Calculated properties

At the HSE06@PBE level, gallium aluminum nitride (GaAlN2) (P3m1) ((0001) plane strained biaxially by +0.75%) shows a theoretical minimum vertical band gap of 3.921 eV.
According to HSE06@PBE, Ge3Si3N8 (P-6) (-3% biaxial strain parallel to (0001), zero out-of-plane strain) has a theoretical minimum vertical band gap of 5.227 eV.
According to DFT-PBEsol, In2AlN3 (Imm2) has a theoretical minimum vertical band gap of 0.540 eV.
At the rVV10 level, HfSnS2Se2 (P3m1) (-2.25% [11-20] uniaxial strain, lateral dimensions fixed) shows a theoretical minimum vertical band gap of 1.158 eV.
According to PBE0, barium potassium sulfide (BaK2S2) (P-3m1) (cell parameters taken from BaAg2S2) has a theoretical minimum vertical band gap of 4.243 eV.
At the DFT (LDA) level, indium gallium aluminum selenide (InGa5Al2Se8) (P3m1) ((0001) plane strained biaxially by +3%) shows a theoretical minimum vertical band gap of 0.185 eV.
According to DFT-HSE06, NaCl-type sodium hydride has a theoretical minimum vertical band gap of 5.837 eV.
At the HSE06@PBE level, tin zinc oxide (Sn2ZnO3) (C2/m) ((001) plane strained biaxially by +1%) shows a theoretical minimum vertical band gap of 2.392 eV.
At the DFT-HSE06 level, cubic perovskite CsCaCl3 (Pm-3m) shows a theoretical minimum vertical band gap of 7.328 eV.
As measured, C (Fd-3m) has a smallest direct gap of 7.02 eV (diamond, single crystal, 295 K, reflectance). According to DFT-HSE06, diamond (carbon) has a theoretical minimum vertical band gap of 7.000 eV.
According to DFT-PBE, CaCu2O2 (I41/amd) (at 15 GPa) has a theoretical minimum vertical band gap of 1.106 eV.
At the DFT-r2SCAN level, magnesium zirconium oxide (Mg3Zr2O7) (Cmc2_1) shows a theoretical minimum vertical band gap of 4.950 eV.
According to HSEsol, TiSiC2 (Cm) ((001) plane strained biaxially by -0.8%) has a theoretical minimum vertical band gap of 1.685 eV.
Experiment gives RbI (Fm-3m) a band gap of 6.1 eV (rocksalt). According to GLLB-SC, rock-salt rubidium iodide (Fm-3m) has a theoretical minimum vertical band gap of 7.347 eV.
When ZrNCl (R-3m) is measured, the smallest direct gap is 3.4 eV (at an unstated temperature, by optical absorption). According to GW (G0W0 from PBE), FeOCl-type zirconium chloronitride has a theoretical minimum vertical band gap of 2.960 eV.
At the DFT-r2SCAN level, SiGe (Cm) (at 1.5 GPa) shows a theoretical minimum vertical band gap of 1.221 eV.
As measured, CdZn3O4 (alloy, P63mc) has a band gap of 2.46 eV (film, near-band-edge luminescence). At the DFT-HSE06 level, cadmium zinc oxide (CdZn3O4) (Pm) ((001) plane strained biaxially by -3%) shows a theoretical minimum vertical band gap of 1.855 eV.
At the DFT-PBEsol level, calcium lead tin oxide (CaPbSn2O6) (Pmm2) (cell parameters taken from CaPbZr2O6) shows a theoretical minimum vertical band gap of 1.548 eV.
According to AM05, TiGeSiO6 (P2) (-3% biaxial strain parallel to (001), zero out-of-plane strain) has a theoretical minimum vertical band gap of 4.505 eV.
According to HSEsol, NaPbI3 (Pm-3m) has a theoretical minimum vertical band gap of 1.881 eV.
Measurements on In0.5Ga0.5N (alloy, wurtzite, P63mc) find a band gap of 1.75 eV (film, 295 K, optical absorption). According to HSE06@PBE, indium gallium nitride (InGaN2) (P-4m2) ((001) plane strained biaxially by +1%) has a theoretical minimum vertical band gap of 1.330 eV.
At the DFT-PBEsol level, Pb2ZrSnO6 (Pmm2) (+1.5% uniaxial strain along [100]) shows a theoretical minimum vertical band gap of 2.641 eV.
According to DFT-HSE06, Li2O (lithia) (Pn-3m) has a theoretical minimum vertical band gap of 4.755 eV.
At the HSE06@PBE level, a sheet of tin zinc oxide (Sn3ZnO4) (strained +3% along both in-plane axes) shows a theoretical minimum vertical band gap of 3.566 eV.
When MgGeN2 (Pna21) is measured, the band gap is 4.28 eV (film, optical transmittance). According to vdW-DF-C09, MgGeN2 (R-3m) has a theoretical minimum vertical band gap of 2.515 eV.
At the DFT-HSE06 level, CdMgSSe (P3m1) (uniaxial strain ε = +0.5% along [1-100]) shows a theoretical minimum vertical band gap of 2.158 eV.
Experimentally, Mg0.25Zn0.75O (alloy, wurtzite, P63mc) has a band gap of 3.8 eV (film, 300 K, optical absorption). According to HSE06@PBE, magnesium zinc oxide (MgZn3O4) (Cc) ((001) plane strained biaxially by -2%) has a theoretical minimum vertical band gap of 3.156 eV.
At the DFT-r2SCAN level, HAuO2 (Pmn2_1) (cell parameters taken from HInO2) shows a theoretical minimum vertical band gap of 0.572 eV.
At the DFT-HSE06 level, K5CuSe3 (P-62m) shows a theoretical minimum vertical band gap of 1.667 eV.
According to PBE+D3, Ba3Mg2ZnB3O9F3 (R3) has a theoretical minimum vertical band gap of 4.113 eV.
At the DFT-HSE06 level, calcium strontium titanium oxide (CaSrTi2O6) (P4/mmm) shows a theoretical minimum vertical band gap of 3.534 eV.
At the rev-vdW-DF2 level, MgSnO2 (Amm2) shows a theoretical minimum vertical band gap of 1.370 eV.